DFT results

aluminium monotelluride (AlTe) (#160), pressure: 3 GPa
functional: rev-vdW-DF2
calculated minimum direct energy gap: 1.729 eV

half-Heusler IrSnTa
functional: hybrid DFT (HSE06)
calculated minimum direct energy gap: 2.333 eV
experiment: smallest direct gap = 2.4 eV (powder, diffuse reflectance)

indium orthophosphate (InPO4) (#82), at the lattice parameters of GaPO4
functional: B1WC
calculated minimum direct energy gap: 5.788 eV

orthorhombic stannous selenide (#62)
functional: rVV10
calculated minimum direct energy gap: 0.808 eV
experiment: smallest direct gap = 1.3 eV (bulk)